Calculated properties

Calculations on bismuth indate (Pna2_1, orthorhombic) with r2SCAN yield a lattice thermal conductivity along the most conductive direction at 300 K (BTE, r2SCAN) of 3.36 W m⁻¹ K⁻¹.
Calculations on AIS (Pna2_1, orthorhombic) with r2SCAN yield a lattice thermal conductivity along the most conductive direction at 300 K (BTE, r2SCAN) of 0.96 W m⁻¹ K⁻¹.
Calculations on Sc3AuO (Imma) (temperature: 300) with r²SCAN+rVV10 (remark: without scattering by electrons; metallic, and in good metals electrons carry most of the heat; the lattice part leaves out scattering by electrons, so may be too high) yield a lattice thermal conductivity along the most conductive direction at 300 K (BTE, r2SCAN) of 6.08 W m⁻¹ K⁻¹, an isotopically pure average lattice thermal conductivity at 300 K (r2SCAN, BTE) of 5.70 W m⁻¹ K⁻¹, an aa component of the lattice thermal conductivity tensor at 300 K (BTE with r2SCAN force constants) of 6.08 W m⁻¹ K⁻¹, a lattice contribution to the thermal conductivity along b at 300 K (Boltzmann transport, r2SCAN meta-GGA) of 5.18 W m⁻¹ K⁻¹ and a c-axis lattice thermal conductivity at 300 K from the Boltzmann transport equation with r2SCAN of 5.83 W m⁻¹ K⁻¹.
Calculations on Cu2CdSiTe2Se2 (Fmm2) with r²SCAN+rVV10 yield a lattice thermal conductivity along the most conductive direction at 300 K (BTE, r2SCAN) of 3.44 W m⁻¹ K⁻¹.
With r2SCAN, we obtain for Ag2Ga2SeS3 (C2) a lattice thermal conductivity along the most conductive direction at 300 K (BTE, r2SCAN) of 0.86 W m⁻¹ K⁻¹.
With r2SCAN, we obtain for RuP4 (P21/c) a lattice thermal conductivity along the most conductive direction at 300 K (BTE, r2SCAN) of 29.01 W m⁻¹ K⁻¹.
With r2SCAN, we obtain for Cu2CdSiSe2S2 (C2, monoclinic) a lattice thermal conductivity along the most conductive direction at 300 K (BTE, r2SCAN) of 3.51 W m⁻¹ K⁻¹.
Calculations on beta-beryllia with r2SCAN yield a lattice thermal conductivity along the most conductive direction at 300 K (BTE, r2SCAN) of 296.65 W m⁻¹ K⁻¹ and a r2SCAN isotope effect P = (κ_pure − κ_nat)/κ_nat on the lattice thermal conductivity at 300 K of 0.81 %.
Calculations on Zr3GeO8 (P-43m, cubic) with r2SCAN yield a lattice thermal conductivity along the most conductive direction at 300 K (BTE, r2SCAN) of 7.65 W m⁻¹ K⁻¹.
With r2SCAN, we obtain for ZnSiAsP (I2_12_12_1, orthorhombic) a lattice thermal conductivity along the most conductive direction at 300 K (BTE, r2SCAN) of 20.70 W m⁻¹ K⁻¹.
Calculations on Ga4SnSb2Se (I-42m) with r2SCAN yield a lattice thermal conductivity along the most conductive direction at 300 K (BTE, r2SCAN) of 10.34 W m⁻¹ K⁻¹.
Calculations on CsPd2O3 (R-3m) with r2SCAN yield a lattice thermal conductivity along the most conductive direction at 300 K (BTE, r2SCAN) of 8.68 W m⁻¹ K⁻¹.
Calculations on delafossite AgScO2 (R-3m, rhombohedral) with r2SCAN yield a lattice thermal conductivity along the most conductive direction at 300 K (BTE, r2SCAN) of 29.36 W m⁻¹ K⁻¹.
With r²SCAN+rVV10, we obtain for Al2Sn4O10(O2) (P-1, triclinic) a lattice thermal conductivity along the most conductive direction at 300 K (BTE, r2SCAN) of 4.25 W m⁻¹ K⁻¹.
Calculations on SiTe (R3m) (temperature: 300) with r²SCAN+rVV10 (remark: without scattering by electrons) yield a lattice thermal conductivity along the most conductive direction at 300 K (BTE, r2SCAN) of 7.33 W m⁻¹ K⁻¹, an isotopically pure average lattice thermal conductivity at 300 K (r2SCAN, BTE) of 6.85 W m⁻¹ K⁻¹, an aa component of the lattice thermal conductivity tensor at 300 K (BTE with r2SCAN force constants) of 7.33 W m⁻¹ K⁻¹, a lattice contribution to the thermal conductivity along b at 300 K (Boltzmann transport, r2SCAN meta-GGA) of 7.33 W m⁻¹ K⁻¹ and a c-axis lattice thermal conductivity at 300 K from the Boltzmann transport equation with r2SCAN of 5.42 W m⁻¹ K⁻¹.
Calculations on Sc2GeTe4 (C2/m, monoclinic) with r²SCAN+rVV10 yield a lattice thermal conductivity along the most conductive direction at 300 K (BTE, r2SCAN) of 1.36 W m⁻¹ K⁻¹.
Calculations on Cu2Ga2Te3Se (C2) with r2SCAN yield a lattice thermal conductivity along the most conductive direction at 300 K (BTE, r2SCAN) of 9.35 W m⁻¹ K⁻¹.
Calculations on ScInS3 (I4_1/amd, tetragonal) (temperature: 300, grain: 50) with r2SCAN yield a lattice thermal conductivity along the most conductive direction at 300 K (BTE, r2SCAN) of 3.93 W m⁻¹ K⁻¹, an isotopically pure average lattice thermal conductivity at 300 K (r2SCAN, BTE) of 3.71 W m⁻¹ K⁻¹, a 4ph scattering rate Γ_4ph normalised by the total rate for heat-carrying modes at 300 K (BTE with r2SCAN force constants) of 6.4 %, a κ-weighted median phonon MFP (r2SCAN, BTE, 300 K) of 122.8 nm, an aa component of the lattice thermal conductivity tensor at 300 K (BTE with r2SCAN force constants) of 3.93 W m⁻¹ K⁻¹ and a lattice contribution to the thermal conductivity along b at 300 K (Boltzmann transport, r2SCAN meta-GGA) of 3.93 W m⁻¹ K⁻¹.
With r2SCAN, we obtain for Cd3MnTe4 (I-42m, tetragonal) (temperature: 300) (remark: without scattering by spins) a lattice thermal conductivity along the most conductive direction at 300 K (BTE, r2SCAN) of 4.97 W m⁻¹ K⁻¹, an isotopically pure average lattice thermal conductivity at 300 K (r2SCAN, BTE) of 4.96 W m⁻¹ K⁻¹, an aa component of the lattice thermal conductivity tensor at 300 K (BTE with r2SCAN force constants) of 4.97 W m⁻¹ K⁻¹, a lattice contribution to the thermal conductivity along b at 300 K (Boltzmann transport, r2SCAN meta-GGA) of 4.97 W m⁻¹ K⁻¹ and a c-axis lattice thermal conductivity at 300 K from the Boltzmann transport equation with r2SCAN of 4.77 W m⁻¹ K⁻¹.
With r²SCAN+rVV10, we obtain for CaPb3Te4 (R-3m) (temperature: 300) a lattice thermal conductivity along the most conductive direction at 300 K (BTE, r2SCAN) of 1.05 W m⁻¹ K⁻¹, an isotopically pure average lattice thermal conductivity at 300 K (r2SCAN, BTE) of 1.04 W m⁻¹ K⁻¹, a 4ph scattering rate Γ_4ph normalised by the total rate for heat-carrying modes at 300 K (BTE with r2SCAN force constants) of 14.5 %, a κ-weighted median phonon MFP (r2SCAN, BTE, 300 K) of 13.0 nm, an aa component of the lattice thermal conductivity tensor at 300 K (BTE with r2SCAN force constants) of 1.03 W m⁻¹ K⁻¹ and a lattice contribution to the thermal conductivity along b at 300 K (Boltzmann transport, r2SCAN meta-GGA) of 1.03 W m⁻¹ K⁻¹.
With r2SCAN, we obtain for rock salt calcium sulphide a lattice thermal conductivity along the most conductive direction at 300 K (BTE, r2SCAN) of 27.07 W m⁻¹ K⁻¹.
Calculations on chalcopyrite CuGaTe2 (I-42d) (temperature: 300, grain: 20) with r2SCAN yield a lattice thermal conductivity along the most conductive direction at 300 K (BTE, r2SCAN) of 11.89 W m⁻¹ K⁻¹, an isotopically pure average lattice thermal conductivity at 300 K (r2SCAN, BTE) of 12.12 W m⁻¹ K⁻¹, a 4ph scattering rate Γ_4ph normalised by the total rate for heat-carrying modes at 300 K (BTE with r2SCAN force constants) of 14.6 %, a κ-weighted median phonon MFP (r2SCAN, BTE, 300 K) of 181.7 nm, an aa component of the lattice thermal conductivity tensor at 300 K (BTE with r2SCAN force constants) of 11.87 W m⁻¹ K⁻¹ and a lattice contribution to the thermal conductivity along b at 300 K (Boltzmann transport, r2SCAN meta-GGA) of 11.87 W m⁻¹ K⁻¹. In the lab, CuGaTe2 (I-42d) shows a thermal conductivity of 6.7 W/(m K) (300 K, less the electrons' part, lattice part).
With r2SCAN, we obtain for Ga2SiTe (I-42d) a lattice thermal conductivity along the most conductive direction at 300 K (BTE, r2SCAN) of 12.23 W m⁻¹ K⁻¹ and a r2SCAN isotope effect P = (κ_pure − κ_nat)/κ_nat on the lattice thermal conductivity at 300 K of 3.3 %.
Calculations on La2HfO5 (Pnma, orthorhombic) with r2SCAN yield a lattice thermal conductivity along the most conductive direction at 300 K (BTE, r2SCAN) of 8.69 W m⁻¹ K⁻¹.